Calculated properties

ZrSi (Cmmm) by PBEsol => cell volume per atom 17.5 Å³/atom; vs lab value: ZrSi (Cmcm): volume = 17.49 Å³/atom (diffraction)
Zn3Cu3Si2 (Pmmm), at 8 GPa by LDA => cell volume per atom 11.9 Å³/atom
CuHfN2 (P3m1), -3% uniaxial strain along [0001] by rSCAN => density of states within about 0.2 eV of the Fermi energy 0.813 states/eV per atom, average v_F 2.662 10⁵ m/s
NaTl-type LiCd (Fd-3m) by PBEsol => C44 36.53 GPa, temperature of fusion (T_fus) 753.1 K, Poisson's ratio (Voigt–Reuss–Hill average) 0.311; vs lab value: melting point = 822 K